First-principles data

Formula & Space group & Case & Functional & Result & experiment \\
\hline
BaSrTiSnO6 & No. 216 & -1.5% biaxial strain parallel to (001) & DFT-LDA & strain-induced change in total energy 6.992 meV atom⁻¹; average in-plane normal stress (+ tensile, − compressive) -6.116 GPa & - \\
ordered Mg0.75Cd0.25S & No. 215 & - & GLLB-SC & reciprocal of the direction-averaged inverse hole effective mass 0.709 m₀ & - \\
ordered Ga0.5Al0.5Ni & No. 225 & - & WC & ΔHf -0.53 eV atom⁻¹ & - \\
InS & No. 160 & pressure: 1.5 GPa & PBE+D3(BJ) & volume per atom 24.9 A^3/atom & InS (Pnnm) at ambient pressure: volume = 23.29 Å³/atom (diffraction) \\
rutile HfO2 & - & - & DFT (PBEsol) & C44 102.7 GPa; polycrystalline Poisson's ratio ν (Hill average) 0.299 & HfO2 (phase not stated): Poisson's ratio = 0.25 (bulk value) \\
MgGeO3 & R32 & -0.8% biaxial strain in the (11-20) plane & mBJ & electron band mass 0.41 m₀ & - \\
TaWMo2 & P2/m & - & r2SCAN meta-GGA & lattice constant a 2.774 angstrom; unit cell dimension b 4.490 angstrom; c 5.298 angstrom; crystallographic density Dx 14.22 g/cm^3; mean nearest-neighbour distance 2.751 angstrom; angle β between the conventional lattice vectors a and c 99.91 degrees & - \\
CdIn2GeO6 & No. 146 & - & SevenNet-l3i5 (machine-learned potential) & volume per atom 12.5 A^3/atom & - \\